Computed values

Ti4C3Pb (space group R-3m, rhombohedral) by DFT (r2SCAN) => computed energy gap 0.00 eV
C28H16N2 (space group C2/c, monoclinic), under 3 GPa by rVV10 => computed energy gap 1.32 eV
MgCdSn2O4 (space group Cmmm, orthorhombic) by EV93 => computed energy gap 0.00 eV
NbW4Mo (space group C2/m, monoclinic) by DFT (r2SCAN) => computed energy gap 0.00 eV
Cs2InSb (space group P2_1/m, monoclinic), uniaxial [010] strain of -1% by revTPSS => computed energy gap 0.41 eV
chalcopyrite CuInTe2, uniaxial [001] strain of -0.75% by MS-PBEl => computed energy gap 0.21 eV; vs lab value: unstrained CuInTe2 (I-42d): band gap = 1.06 eV
FeSbTe (space group P2_1/c, monoclinic) by revPBE0 => computed energy gap 1.41 eV
K2In2IBr5 (space group P1) by M05-2X => computed energy gap 3.63 eV
Y6WO12 (space group R-3, rhombohedral) by hybrid DFT (HSE06) => computed energy gap 4.48 eV
BeZn5Se2Te4 (space group P3m1, trigonal) by GW (G0W0 from r2SCAN) => computed energy gap 1.99 eV
CaCu (space group P6_3/mmc, hexagonal), in the unit cell of SrCu by DFT (PBEsol) => computed energy gap 0.00 eV
Cu3BiTe4 (space group I-42m) by DFT (LDA) => computed energy gap 0.00 eV
SnCdSe2 (space group P3m1, trigonal) by B1WC => computed energy gap 1.00 eV
Mo2Pt2S5Te3 (space group P3m1, trigonal) by HSE06+D3(BJ) => computed energy gap 0.00 eV
ordered InSe1.25S0.75 (space group Cm, monoclinic), Cm site ordering, fraction of unlike pairs = 44% by r2SCAN+D3(BJ) => computed energy gap 0.55 eV
Ba2AlGaSn2H2 (space group P3m1) by DFT (PBEsol) => computed energy gap 0.60 eV
BaMgAsF (space group P4/nmm) by GW (G0W0 from r2SCAN) => computed energy gap 2.64 eV
BaAl4O7 (space group C2/c, monoclinic) by r2SCAN-L => computed energy gap 4.01 eV
HfTaSi4C6 (space group Cm, monoclinic) by DFT (LDA) => computed energy gap 0.00 eV
hexagonal Ge2Bi2Te5, (0001)-plane biaxial strain: -2.4% by rev-vdW-DF2 => computed energy gap 0.36 eV
Hf2Ni12Si7 (space group P-3) by hybrid DFT (HSE06) => computed energy gap 0.00 eV
SnPt3S3Se5 (space group Pm, monoclinic), (001)-plane biaxial strain: +1% by r2SCAN+D3(BJ) => computed energy gap 0.32 eV
He (space group Fm-3m, cubic) by MS-PBEl => computed energy gap 19.10 eV
KGaSiS4 (space group I-4, tetragonal), I-4 site ordering, fraction of unlike pairs = 100% by HSE12s => computed energy gap 4.43 eV